Calculated properties

PBE run on MnP-type platinum monogermanide finished: average volume per atom = 16.8 Å³/atom [measured: volume = 16.14 Å³/atom (diffraction)]
SevenNet-0 (machine-learned potential) run on AlGe2TaO8 (I-4m2) finished: average volume per atom = 10.8 Å³/atom
PBEsol run on orthorhombic TiWTa2Ge4Si4 (C222, No. 21) finished: average volume per atom = 14.8 Å³/atom
PBEsol run on CdHgSTe (R3m) finished: average volume per atom = 29.5 Å³/atom
PBEsol run on monoclinic yttrium indium oxide Y3InO6 (Pc, No. 7) finished: average volume per atom = 13.4 Å³/atom
PBEsol run on monoclinic Ge3Si (C2/m, No. 12) finished: average volume per atom = 22.2 Å³/atom
PET-MAD-S 1.6 (machine-learned potential) run on Al3GaP4 (P-43m) finished: average volume per atom = 20.5 Å³/atom
PBEsol run on SnGe2SiO8 (Pmmn) finished: average volume per atom = 9.7 Å³/atom
PBEsol run on monoclinic yttrium scandium indium nitride YSc2InN4 (C2/m, No. 12) finished: average volume per atom = 12.3 Å³/atom
rev-vdW-DF2 run on trigonal WMoSeTe2S (P3m1, No. 156) finished: average volume per atom = 22.0 Å³/atom
PET-MAD-S 1.6 (machine-learned potential) run on orthorhombic hafnium zirconium titanium nitride HfZrTiN3 (Fmm2, No. 42) finished: average volume per atom = 11.3 Å³/atom
PET-OMat-S (machine-learned potential) run on tetragonal CaMoS2Cl (I-4m2, No. 119) finished: average volume per atom = 24.6 Å³/atom
rVV10 run on trigonal Sc2Ge2Se2S3 (P3m1, No. 156) finished: average volume per atom = 22.5 Å³/atom
PET-OMat-S (machine-learned potential) run on orthorhombic titanium platinum palladium silicide Ti2PtPdSi2 (Pmn2_1, No. 31) finished: average volume per atom = 14.9 Å³/atom
PBE run on rhombohedral gallium aluminum antimonide Ga3Al2Sb5 (R3m, No. 160) finished: average volume per atom = 30.1 Å³/atom
SevenNet-l3i5 (machine-learned potential) run on hexagonal close-packed ruthenium metal finished: average volume per atom = 13.9 Å³/atom [measured: volume = 13.55 Å³/atom (diffraction)]